{"compound": "HgGaBr4", "space_group": "P-1, no. 2", "method": "HSE06+D3(BJ)", "cell volume per atom [A^3/atom]": 30}
{"compound": "Y2Cu3In", "space_group": "Cm, no. 8", "method": "DFT-r2SCAN", "cell volume per atom [A^3/atom]": 19}
{"compound": "Li2InAlSe2S2", "space_group": "C2, no. 5", "method": "DFT-HSE06", "cell volume per atom [A^3/atom]": 23}
{"compound": "CoNi2Pd", "space_group": "R-3m, no. 166", "method": "DFT-r2SCAN", "cell volume per atom [A^3/atom]": 12}
{"compound": "K2NiF4-type Ba2SnO4", "measured": "volume = 16.17 Å³/atom (diffraction)", "method": "optB88-vdW", "cell volume per atom [A^3/atom]": 17}
{"compound": "Pt3Cd", "space_group": "P4/mmm", "method": "DFT (LDA)", "cell volume per atom [A^3/atom]": 15}
{"compound": "BaSr5O6", "space_group": "P-62m, no. 189", "method": "DFT-PBEsol", "cell volume per atom [A^3/atom]": 17}
{"compound": "NaBeN", "space_group": "P63/mmc", "method": "DFT-r2SCAN", "cell volume per atom [A^3/atom]": 10}
{"compound": "Au2Br3Cl", "space_group": "Pm, no. 6", "system": "external pressure of 2 GPa", "method": "BEEF-vdW", "cell volume per atom [A^3/atom]": 28}
{"compound": "LuZrPSe", "space_group": "R3m", "method": "DFT (LDA)", "cell volume per atom [A^3/atom]": 20}
{"compound": "Hg2PbSSe2", "space_group": "P3m1, no. 156", "method": "DFT-HSE06", "cell volume per atom [A^3/atom]": 31}
{"compound": "Hf2WN", "space_group": "Immm, no. 71", "method": "N12", "cell volume per atom [A^3/atom]": 16}